Simulation summary

B$_2$N$_3$Sc [No. 42] by rev-vdW-DF2 => volume per atom 9.9 A^3/atom
GeSnO4 [Cmmm] by MACE-MPA-0 (machine-learned potential) => volume per atom 11.1 A^3/atom
2H-TaS2 [P63/mmc] by DFT (LDA) => volume per atom 18.4 A^3/atom; vs measured: volume = 19.18 Å³/atom (diffraction)
AuBrCuI [No. 25], P = 6 GPa by PET-OMAD-S (machine-learned potential) => volume per atom 24.6 A^3/atom
Mo [Fm-3m] by DFT-PBEsol => volume per atom 15.6 A^3/atom; vs measured: Mo (Im-3m): volume = 15.58 Å³/atom (diffraction)
ordered W$_{0.25}$Mo$_{0.75}$S$_2$ [No. 25] by SevenNet-0+D3(BJ) (machine-learned potential) => volume per atom 17.1 A^3/atom
ordered Ge$_{0.4}$Si$_{0.6}$ [No. 8], P = 3 GPa by DFT-PBE => volume per atom 21.0 A^3/atom
Mn$_5$Si$_3$ [No. 193], ε$_{biax}$ = +3% in the (0001) plane by DFT (r2SCAN) => volume per atom 11.4 A^3/atom; vs measured: unstrained Mn5Si3 (P63/mcm): volume = 12.38 Å³/atom (diffraction)
CGeSi$_2$ [No. 122], ε$_{biax}$ = +1% in the (001) plane by DFT (r2SCAN) => volume per atom 15.1 A^3/atom
ordered Ga$_2$Sb$_{0.5}$P$_{1.5}$As [No. 8], ε$_{biax}$ = +1% in the (001) plane by DFT-PBEsol => volume per atom 22.9 A^3/atom
K$_2$S$_7$Sb$_4$ [No. 15] by DFT (r2SCAN) => volume per atom 28.0 A^3/atom; vs measured: volume = 27.20 Å³/atom (diffraction)
C$_2$MgP$_2$Sn [No. 25] by PET-OMAD-S (machine-learned potential) (remark: doubtful: it relaxed to a cell whose proportions differ from the given one's by over 8%) => volume per atom 19.1 A^3/atom
Se$_4$TaW [No. 12], ε$_{biax}$ = +1.5% in the (100) plane by optB88-vdW => volume per atom 22.7 A^3/atom
Cu$_2$GaInO$_5$ [No. 194] by SevenNet-l3i5 (machine-learned potential) => volume per atom 12.0 A^3/atom
ideal β-cristobalite GeO$_2$ by DFT-PBEsol => volume per atom 21.5 A^3/atom; vs measured: GeO2 (P42/mnm): volume = 9.23 Å³/atom (diffraction)
ordered ScIn$_{0.5}$Ga$_{0.5}$S$_3$ [No. 187] by TPSS => volume per atom 22.3 A^3/atom
O$_6$Pb$_2$SnTi [No. 123] by DFT-PBE => volume per atom 13.2 A^3/atom
ordered InAs$_{0.6}$Sb$_{0.4}$ [No. 160] by DFT-PBE => volume per atom 32.3 A^3/atom
K5AuAs2 [P63/mmc], +0.8% biaxial strain in the (10-10) plane by CHGNet 0.3.0 (machine-learned potential) => volume per atom 35.4 A^3/atom; vs measured: unstrained K5AuAs2 (P63/mmc): volume = 34.15 Å³/atom (diffraction)
Li$_{16}$N$_8$OTa$_2$ [No. 148] by MACE-MPA-0 (machine-learned potential) => volume per atom 9.9 A^3/atom
AgAuNi$_2$ [No. 25] by DFT-PBEsol => volume per atom 13.8 A^3/atom
Ba5Fe2V3O14 [P-3m1] by PBE+U => volume per atom 14.8 A^3/atom
rock-salt InN by DFT (r2SCAN) => volume per atom 12.6 A^3/atom; vs measured: InN (P63mc): volume = 15.39 Å³/atom (diffraction)
Ge$_3$Si$_{11}$ [No. 44], under uniaxial strain of +1.5% in the [100] direction by GFN1-xTB (tight binding) => volume per atom 22.6 A^3/atom
Hf$_2$MoN$_4$Nb [No. 156], ε$_{biax}$ = -0.8% in the (0001) plane by DFT-PBE => volume per atom 11.2 A^3/atom
Cl$_6$NbTi [No. 225] by LAK => volume per atom 28.7 A^3/atom
ordered Hf$_{0.5}$Zr$_{0.5}$N [No. 187], under uniaxial strain of +0.8% in the [1$\bar{1}$00] direction by PET-OMat-S (machine-learned potential) => volume per atom 12.0 A^3/atom
S$_3$SnSr [No. 160] by rev-vdW-DF2 => volume per atom 24.1 A^3/atom
rhombohedral Sb, P = 2 GPa by DFT-PBE => volume per atom 30.1 A^3/atom; vs measured: Sb (R-3m) at ambient pressure: volume = 30.20 Å³/atom (diffraction)
ordered W$_{0.5}$Mo$_{0.5}$STe [No. 187] by optB88-vdW => volume per atom 22.4 A^3/atom
MnO$_4$ZnZr [No. 95] by PBE+U => volume per atom 12.7 A^3/atom
beta-InSe by PBEsol+D3 => volume per atom 28.1 A^3/atom